Computed values

Task: estimate the r2SCAN+U result for CuCrO2 (R-3m) (remark: without LO-TO splitting).
Answer: top zone-centre optical mode 703 1/cm
Measurements on it find a highest zone-centre phonon of 702.7 cm⁻¹ (3-layer polytype, powder, Raman).